Simulation summary

compound & symmetry & system & functional & remark & result & measured \\
\hline
InAl3PSbAs2 & Amm2 & - & PET-OMat-S (machine-learned potential) & - & formation energy -0.30 eV per atom & - \\
AgLiClBr & P3m1 & +3% biaxial strain in the (10-10) plane & r2SCAN meta-GGA & - & computed smallest direct gap 2.491 eV & - \\
AlB$_{3}$N$_{3}$P & No. 44 & under 3 GPa pressure & rev-vdW-DF2 & - & longest distance from N to its first shell of neighbours 1.449 Å; change in volume -5.862 % & - \\
W$_{3}$ZrSe$_{8}$ & No. 187 & - & GFN1-xTB (tight binding) & - & elastic constant C44 9.98 GPa; Poisson's ratio (Hill average) 0.275 & - \\
ordered PdCoGe$_{0.5}$Si$_{0.5}$ & No. 187 & constrained to the Pd$_{2}$Ir$_{2}$GeSi lattice & DFT-LDA & - & magnetic moment 0.14 μB per atom & - \\
ThAu$_{2}$ & No. 191 & under 3 GPa pressure & MACE-MPA-0 (machine-learned potential) & - & bulk modulus 140 GPa & - \\
Li2NbSe2 & P-4m2 & P-4m2 order with 33% unlike pairs & r2SCAN meta-GGA & - & lattice constant a 4.167 Å; lattice constant c 5.886 Å; density 4.301 g/cm³; mean distance to the nearest neighbour 2.549 Å & - \\
LiScAuSn & No. 216 & - & r2SCAN meta-GGA & - & lattice constant a 6.663 Å; density 8.254 g/cm³; mean distance to the nearest neighbour 2.885 Å & - \\
MnReS4 & P-1 & - & PBE+D3(BJ) & - & longest distance from S to its first shell of neighbours 2.476 Å & - \\
PbGe$_{3}$Se$_{4}$ & No. 6 & (001) biaxial strain, ε = +3% & r²SCAN+rVV10 & - & lattice constant a 4.667 Å; lattice constant b 4.035 Å; lattice constant c 11.05 Å; density 5.911 g/cm³; mean distance to the nearest neighbour 2.594 Å; shortest distance from Pb to its first shell of neighbours 2.867 Å & - \\
WSSe & No. 164 & - & GW (G0W0@PBE) & doubtful & computed smallest direct gap 2.172 eV & WSSe (alloy, P63/mmc): optical gap = 1.77 eV (1 layer, micro-photoluminescence peak) \\
SnSi$_{2}$Ge$_{3}$ & No. 119 & +3% biaxial strain in (001), no Poisson relaxation & DFT-LDA & - & lowest optical phonon at the zone centre (negative if imaginary) 70.01 cm⁻¹ & - \\